We ran DFT-PBEsol on NiCuAl (P3m1) and found that its average volume per atom is 12 Å3/atom.

We ran DFT-PBEsol on AlBAs2 (P-4m2) and found that its average volume per atom is 18 Å3/atom.

We ran PET-OMAD-S (machine-learned potential) on antifluorite dimagnesium plumbide and found that its average volume per atom is 27 Å3/atom. As measured, Mg2Pb (Fm-3m) has a volume of 26.62 Å³/atom (diffraction).

We ran PET-OMAD-S (machine-learned potential) on zinc-blende beryllium telluride (at 4 gigapascals) (remark: without LO-TO splitting) and found that its highest Γ-point phonon frequency is 509 cm-1. In experiments on BeTe (F-43m), the highest zone-centre phonon is 461 cm⁻¹ (film, Raman scattering).

We ran DFT-PBEsol on NbSiC2 (P-4m2) and found that its lowest Γ-point phonon frequency excluding acoustic modes (imaginary reported as negative) is 98.04 cm-1.

We ran WC on beta-sodium azide and found that its electron band mass is 1.50 m0.

When TlYSe2 (I4/mcm) is calculated with DFT (LDA), the electron band mass is 0.36 m0.

We ran PBE+D3(BJ) on LiIn (Pm-3m) and found that its average volume per atom is 18 Å3/atom. As measured, LiIn (Fd-3m) has a volume of 19.53 Å³/atom (diffraction).

We ran DFT-PBEsol on ruthenia (P4_2/mnm) (at 1.5 gigapascals) and found that its calculated energy gap is 0.0 eV. In the lab, RuO2 (rutile, P42/mnm) at ambient pressure shows a band gap of 0 eV (metallic, no gap).

When matlockite (PbFCl) is calculated with DFT-PBEsol, the G_VRH is 21.19 GPa, the Young's modulus E in the Hill approximation is 56.63 GPa, the C11 is 88.09 GPa, the C12 is 46.36 GPa and the C13 is 45.55 GPa.

We ran MACE-MPA-0 (machine-learned potential) on RuCuAl2 (P4/mmm) and found that its G_VRH is 89.85 GPa, its Young's modulus E in the Hill approximation is 227.2 GPa, its C11 is 289.6 GPa, its C12 is 107.3 GPa, its C13 is 102.0 GPa and its C33 is 250.2 GPa.

We ran PET-MAD-S 1.6 (machine-learned potential) on ordered AlP0.75As0.25 (R3m) (remark: without LO-TO splitting) and found that its highest Γ-point phonon frequency is 466 cm-1.

We ran DFT-PBEsol on ordered LiI0.75Cl0.25 (Pm-3m) (remark: doubtful) and found that its directionally averaged hole effective mass (harmonic mean) is 0.867 m0.

We ran DFT-PBEsol on zinc-blende boron monophosphide (at 6 gigapascals) (remark: without LO-TO splitting) and found that its highest Γ-point phonon frequency is 837 cm-1. In experiments on BP (zinc blende, F-43m) at ambient pressure, the highest zone-centre phonon is 794 cm⁻¹ (300 K, Raman scattering).

When Sc2Al5Rh (I4/mmm) is calculated with DFT-PBEsol, the E_f is -0.6 eV atom⁻¹.

When cuprite (red copper oxide) (uniaxially strained by +1.5% along [001], zero transverse strain) is calculated with GW (G0W0 from PBEsol), the calculated direct band gap is 1.314 eV. When unstrained Cu2O (Pn-3m) is measured, the band gap is 2.1 eV (direct).

We ran PET-OMAD-S (machine-learned potential) on YNi2B2C (I4/mmm) (remark: without LO-TO splitting) and found that its highest Γ-point phonon frequency is 1262 cm-1.

We ran DFT-PBEsol on ZrRuPtSi2 (I-4m2) and found that its E_f is -0.9 eV atom⁻¹.

When VTaC2 (P-6m2) is calculated with DFT-PBEsol, the average DOS within approximately ±0.2 eV of the Fermi level is 0.549 states/eV per atom, the average band velocity magnitude at EF is 4.608 10⁵ m/s, the ħω_p (directional average) is 5.469 eV, the basal-plane Drude plasma energy ħω_p is 4.688 eV, the ωp ∥ c is 6.767 eV and the (ρλ)_avg over directions is 8.470 10⁻¹⁶ Ω m².

When AgPdSn2 (P-3m1) (keeping the AgCuSn2 lattice) is calculated with DFT-PBE, the average DOS within approximately ±0.2 eV of the Fermi level is 0.413 states/eV per atom and the average band velocity magnitude at EF is 8.981 10⁵ m/s.

When ordered Ge0.25Si0.75 (P3m1) is calculated with GFN1-xTB (tight binding), the average volume per atom is 23 Å3/atom.

When sphalerite-type cadmium(II) telluride (ε_biax = +1.5% in the (001) plane, all other strains zero) is calculated with DFT-PBEsol, the average nearest-neighbor distance is 2.843 angstrom, the minimum distance from Te to its nearest neighbors is 2.843 angstrom and the maximum first-shell Te–neighbour separation r_max is 2.843 angstrom.

When antifluorite Na2Se (Fm-3m) (-2% biaxial strain in the (110) plane) is calculated with DFT-PBEsol, the bulk modulus is 28 GPa.

When AlBP2 (P-4m2) (at 20 gigapascals) is calculated with DFT-r2SCAN, the average volume per atom is 14 Å3/atom.